DFT results

compound  symmetry  system  theory  remark  magnetic moment per atom [μ_B/atom]  experiment
Fe2 Mn3 Pd1  P3m1, no. 156  at the lattice parameters of Mn3Fe2Ni  HSE06  -  3.16  -
F6 In2 Mn1 Zn1  Fm-3m, no. 225  -1% strain applied along the [110] axis  PBEsol  -  0.50  -
Co1 Cu1 Rh4 Ru2  C222, no. 21  -  PBEsol  doubtful  0.20  -
Co1 Ru3  Imm2, no. 44  -  r2SCAN  -  0.33  -
Fe1 Ga1 Mn2  P4/mmm, no. 123  -  r2SCAN+SOC  -  1.82  Fe1 Ga1 Mn2 (tetragonal Heusler (D0_22-type), I4/mmm): saturation moment per atom = 0.1775 μB (5 K, magnetometry)
Mo3 Re1 S7 Se1  P3m1, no. 156  -  r2SCAN  -  0.06  -
UCuAs2  P4/nmm  -  HSE06  -  0.55  saturation moment per atom = 0.3175 μB (single crystal, magnetisation)
Fe3 Ni2  P-3m1, no. 164  -  PBEsol  -  1.93  Fe0.6Ni0.4 (alloy, Fm-3m): saturation moment per atom = 1.8 μB (experimental value quoted from Swartzendruber et al.)
Co8 Nb1  I4/mmm, no. 139  at the lattice parameters of MnCo8  r2SCAN  -  1.30  -
FePt3  I4/mmm  -  mBEEF  -  1.02  FePt3 (disordered, Fm-3m): saturation moment per atom = 1 μB (disordered by plastic deformation, 24.9 at.% Fe)
Co2AgCu  P4mm  -  HSEsol  doubtful: the cells may be in different spin or electronic states, so their differences needn't come from the stated change  0.95  -
Cr2 Hf1 N1  Cm, no. 8  -  HSE06  doubtful  0.60  -
Mn1 Pd1  P4/mmm, no. 123  at 12 GPa  PBEsol  not the ground state  2.12  -
alpha-Fe2O3  R-3c  +1.12% shear strain between [11-20] and [0001]  r2SCAN  -  2.00  unstrained Fe2O3 (α (hematite), R-3c): saturation moment per atom = 0.002 μB (in a saturating field, along perpendicular to [111], weak ferromagnetic moment of canted antiferromagnet)
Ag1 Au1 Ti2  Pmm2, no. 25  -  LDA  -  0.25  -
uranium nitride chloride (UNCl)  P4/nmm, no. 129  -  HSE06+D3(BJ)  -  0.67  -